monoclinic cadmium orthostannate (Cd2SnO4) (space group C2/m, #12) by r²SCANh -> computed smallest direct gap 1.795 eV
tetragonal NiW4 (space group I4/m, #87), under biaxial strain of -3% in the (001) plane by PBEsol+DMFT -> largest screened d-shell local moment in the paramagnetic phase 0.082 Bohr magnetons, largest instantaneous d-shell moment m_inst 1.080 Bohr magnetons, quasiparticle mass enhancement factor m*/mb 1.094
ScCoTiSi2 (space group C2/m) by DFT (LDA) -> computed E_gap 0.00 eV
AlGa3Sn4S4 (space group Pm) by rVV10 (remark: doubtful: the cell's symmetry or starting geometry may have kept it from a lower structure) -> minimum first-shell coordination distance d_min of Sn 2.722 Å, largest Sn–ligand distance in the first coordination shell 2.836 Å
trigonal AgOsTaO6 (space group P312, #149), under biaxial strain of -1% in the (0001) plane by DFT (PBEsol) -> cell volume per atom 12.3 Å^3/atom
monoclinic ordered Al0.625Ga0.375As0.75Sb0.25 (space group Cm, #8) by PET-OMAD-S (machine-learned potential) -> formation enthalpy -0.29 eV per atom
C12H12N2S2 (space group P-1), at 3 GPa by HSE06+D3 -> computed smallest direct gap 3.425 eV, directionally averaged hole effective mass (harmonic mean) 1.497 m0
orthorhombic CdPtLa2Mg4 (space group Amm2, #38) by PET-OMAD-S (machine-learned potential) (remark: without LO-TO splitting) -> maximum zone-center phonon frequency (no LO-TO splitting) 269 cm⁻¹
triclinic C18H10F3NO6S4 (space group P-1, #2) by rVV10 -> a 7.883 Å, unit cell dimension b 8.000 Å, c-axis lattice parameter 16.47 Å, D_calc 1.804 g/cm3, average nearest-neighbor distance 1.281 Å, minimum first-shell coordination distance d_min of F 1.365 Å; vs observed: a = 7.893, b = 8.096, c = 16.569 Å (single crystal, 300 K, single-crystal X-ray diffraction, on the paper's own axes)
tetragonal Zn2AuCaGe (space group I4mm, #107) by PET-OMat-S (machine-learned potential) -> formation enthalpy -0.47 eV per atom
tetragonal Ni4Co (space group I4/m, #87) by DFT (r2SCAN) -> cell volume per atom 10.5 Å^3/atom
hexagonal niobium disulphide (NbS2) (space group P63/mmc, #194) by DFT (LDA) -> DOS within ~0.4 eV of EF 0.600 states/eV per atom
orthorhombic AgNCO (space group Cmcm, #63) by evGW0+BSE -> EB of the lowest-lying direct exciton 0.556 eV, BSE refractive index at 589 nm 2.080
tetragonal Y3O4At (space group P4/mmm, #123), lattice parameters set to La3O4At values by DFT (PBEsol) -> median optical transition energy 6.219 eV
trigonal Al5InAs3P3 (space group P3m1, #156), under an applied pressure of 1.5 GPa by hybrid DFT (HSE06) -> computed E_gap 1.24 eV
B4P2AsSb (space group P3m1) by PBEsol+D3 -> cell volume per atom 13.7 Å^3/atom